{"formula": "intermetallic SrAgAlGa5", "sg": "P4mm", "xc": "DFT-r2SCAN", "D(E) averaged from about 0.4 eV below to about 0.4 eV above EF [states/eV per atom]": 0.269}
{"formula": "La6NO5", "sg": "C2/m", "case": "(010) surface, 16.3 Å film", "xc": "BEEF-vdW", "D(E) averaged from about 0.2 eV below to about 0.2 eV above EF [states/eV per atom]": 0.639}
{"formula": "monoclinic Cu2SiS3", "sg": "Cc", "case": "Fe_Si, 1 in 6", "xc": "revPBE0", "remark": "doubtful", "computed largest energy gap near the Fermi level [eV]": 1.648, "observed": "undoped Cu2SiS3 (Cc): band gap = 2.56 eV (powder)"}
{"formula": "Cu3SbS4", "sg": "Pmn21", "case": "Hf substituting for Sb, 1 in 4", "xc": "DFT-HSE06", "D(E) averaged from about 0.4 eV below to about 0.4 eV above EF [states/eV per atom]": 0.301}
{"formula": "V4AlSe8", "sg": "F-43m", "case": "Sn substituting for V, 1 in 8", "xc": "DFT-PBEsol", "remark": "doubtful: the cells may be in different spin or electronic states, so their differences needn't come from the stated change", "substitution energy [eV]": 1.68}
{"formula": "CdInSbSe", "case": "(11-20)-cut slab, about 9 Å thick (on the ordered crystal's own axes), with P for the outermost Sb", "xc": "DFT-HSE06", "computed minimum direct energy gap [eV]": 1.736}
{"formula": "BiSbSeTe2", "sg": "R3m", "case": "sheet, 1 layer", "xc": "rSCAN", "remark": "doubtful: it includes the strain energy of another functional's geometry", "heat of formation [eV/atom]": -0.22}
{"formula": "magnesium sesquicarbide", "sg": "Pnnm", "case": "(100) surface plane, 10.5 Å film", "xc": "HSE12s", "EA [eV]": 3.15}
{"formula": "TlSn2Br5", "sg": "Fmmm", "xc": "DD-PBE0", "computed largest energy gap near the Fermi level [eV]": 3.472, "computed ε(lowest unoccupied) − ε(highest occupied) [eV]": 3.472}
{"formula": "intermetallic Ag3GaAl2", "sg": "Pmmn", "case": "(010) surface plane, 4.4 Å film", "xc": "DFT (LDA)", "D(E) averaged from about 0.2 eV below to about 0.2 eV above EF [states/eV per atom]": 0.463}
{"formula": "Na2BaSiSe4", "sg": "I-42m", "case": "neutral Na vacancy, 32-atom cell", "xc": "r2SCAN+D4", "computed largest energy gap near the Fermi level [eV]": 2.600, "computed ε(lowest unoccupied) − ε(highest occupied) [eV]": 0.000}
{"formula": "TiPt3Si3Ge", "sg": "Pm", "xc": "DFT-HSE06", "D(E) averaged from about 0.4 eV below to about 0.4 eV above EF [states/eV per atom]": 0.365}
{"formula": "silica", "sg": "P-1", "case": "Pt_Si (site 1 of 2), 1 in 12", "xc": "DFT-r2SCAN", "substitution energy [eV]": 10.80}
{"formula": "Pb3SSe2", "sg": "P2_1/m", "case": "(010) surface plane, 4.3 Å film", "xc": "WC", "EA [eV]": 3.17}
{"formula": "InGa4BAs6", "sg": "Pm", "xc": "DFT-r2SCAN", "optical transition energy (median) [eV]": 4.174}
{"formula": "Ca2CuZn4Ge3", "sg": "C222", "xc": "DFT-HSE06", "D(E) averaged from about 0.4 eV below to about 0.4 eV above EF [states/eV per atom]": 0.214}